Calculated properties

Cl3Sc [No. 148] / MS2 / calculated minimum direct band gap: 4.45 eV
sulvanite-type Cu3NbS4 / B3LYP / calculated E_gap: 3.0 eV
CsYTe3O8 [R-3] / vdW-DF2 / length of lattice vector a: 7.584 Å / lattice constant c: 29.952 Å [experimental value: a = 7.377, c = 28.933 Å (298 K, diffraction)]
orthorhombic MnO3Tb / PBEsol+U (remark: on the crystal relaxed again in that, with a U of 3.9 eV on Mn) / total (electronic + ionic) dielectric constant: 18 [experimental value: static permittivity = 17.66 (single crystal, along b, 300 K, infrared reflectivity)]
cubic F3KMn / rVV10 / elastic stiffness constant C33: 120 GPa / elastic stiffness constant C44: 22.9 GPa / elastic stiffness constant C66: 22.9 GPa [experimental value: C44 = 25.6 GPa (cubic, single crystal, Brillouin scattering)]
cubic BaO3Ti [No. 221] / HSE06+D3 / calculated E_gap: 3.3 eV [experimental value: band gap = 3.41 eV (thermal gap from high-temperature equilibrium conductivity (above 600 C), conductivity minimum vs PO2)]
BaSO4 [Pnma] / r2SCAN+D3 / high-frequency dielectric constant: 2.75
orthorhombic O3PrSc / BEEF-vdW (remark: 4f levels left out) / calculated minimum direct band gap: 4.32 eV [experimental value: band gap = 4.74 eV]
spinel Co3S4 / DFT-r2SCAN / calculated E_gap: 0.5 eV
roquesite (CuInS2) / r2SCANh (remark: without LO-TO splitting) / ω_max(Γ): 328 cm-1 [experimental value: highest zone-centre phonon = 328 cm⁻¹ (infrared spectroscopy)]
filled skutterudite CeP12Ru4 / r2SCAN+rVV10 (remark: in its own antiferromagnetic order) / magnetic moment: 0.0 μ_B/atom
rock-salt ClRb [No. 225] / DFT (LDA) / volume per atom: 32 Å³/atom [experimental value: volume = 35.63 Å³/atom (diffraction)]
RbPb2Br5 [I4/mcm], on the r2SCAN+rVV10 structure / an optimally tuned hybrid with spin-orbit coupling / calculated minimum direct band gap: 4.23 eV [experimental value: optical gap = 3.42 eV (polarized optical absorption edge)]
monoclinic As2Zn / HSE06+D3 / calculated E_gap: 1.0 eV [experimental value: band gap = 1.05 eV (monoclinic, exciton optical spectroscopy)]
PtTe [No. 166] / PBE0 / length of lattice vector a: 3.986 Å / lattice constant c: 20.123 Å [experimental value: a = 3.953, c = 19.794 Å (single crystal, 200 K, single-crystal X-ray diffraction)]
rock-salt LaP [Fm-3m] / r2SCANh / ΔH_f: -1.9 eV/atom [experimental value: formation enthalpy = -1.57 eV/atom (NaCl type)]
rock-salt SnTe [No. 225] / revPBE+D3 / zone-centre transverse optical phonon frequency: 48.9 cm-1 [experimental value: zone-centre TO phonon = 3.2 meV, or 25.8 cm⁻¹ (rock salt, 4 K)]
Li2SO4·H2O [P21] / r2SCAN0 / calculated minimum direct band gap: 8.89 eV
β-Ti3Au [Pm-3n] / DFT-PBEsol / magnetic moment: 0.0 μ_B/atom
tetragonal F4LiY / r2SCAN+D3 / volume per atom: 12 Å³/atom [experimental value: volume = 11.93 Å³/atom (diffraction)]
rhombohedral Br3Cr / RPBE (remark: it relaxed far from the starting structure) / ΔH_f: -0.8 eV/atom [experimental value: formation enthalpy = -432.6 kJ/mol (298.15 K)]
Cs2HgSn3Se8 [P212121] / r2SCAN+D4 / length of lattice vector a: 8.010 Å / b: 12.807 Å / lattice constant c: 18.663 Å [experimental value: a = 7.92, b = 12.666, c = 18.538 Å (293 K, diffraction, on the paper's own axes)]
MnPd [No. 221] / AM05 (remark: in its own antiferromagnetic order) / magnetic moment: 0.0 μ_B/atom
spinel MnFe2O4 [Fd-3m] / optB88-vdW / magnetic moment: 0.7 μ_B/atom [experimental value: saturation moment per atom = 0.714 μB (spinel, 0 K)]
cassiterite (O2Sn), geometry: r2SCAN / GLLB-SC / calculated minimum direct band gap: 3.17 eV [experimental value: band gap = 3.6 eV (rutile, direct, low temperature)]
CaAl2Si2O7(OH)2·H2O [No. 63] / LAK / volume per atom: 9 Å³/atom [experimental value: volume = 8.88 Å³/atom (295 K, diffraction)]
rock-salt CdO / revPBE+D3 / zone-centre transverse optical phonon frequency: 254 cm-1 [experimental value: zone-centre TO phonon = 270 cm⁻¹ (cubic)]
chalcopyrite CuGaS2 / DFT (LDA) / length of lattice vector a: 5.224 Å / lattice constant c: 10.385 Å [experimental value: a = 5.36, c = 10.49 Å (tetragonal)]
In4Te3 [No. 58] / DFT (LDA) / ΔH_f: -0.2 eV/atom [experimental value: formation enthalpy = -235.5 kJ/mol (powder, 298.15 K, bomb calorimetry of the reaction with Te to InTe)]
B1 CHf / r2SCANh / compression modulus: 249 GPa [experimental value: bulk modulus = 243 GPa (rock salt, single crystal, from measured single-crystal elastic constants)]
Al14Ca12O33 [No. 82] / DFT (LDA) / volume per atom: 14 Å³/atom
Ir2S3 [Pbcn] / DFT-r2SCAN / ΔH_f: -0.5 eV/atom [experimental value: formation enthalpy = -56 kcal/mol, or -0.486 eV/atom (298 K)]